Simulation summary

compound, symmetry, theory, cell volume per atom [Å3/atom], experiment
Ag3Sb, Pm-3m, r2SCAN+rVV10, 19, Ag3Sb (Pmm2): volume = 18.93 Å³/atom (diffraction)
rhombohedral GaGe2As, No. 160, DFT (r2SCAN), 23, -
trigonal LaOs3O9, No. 165, hybrid DFT (HSE06), 13, -
trigonal Y2Zn2O5, No. 164, DFT (r2SCAN), 13, -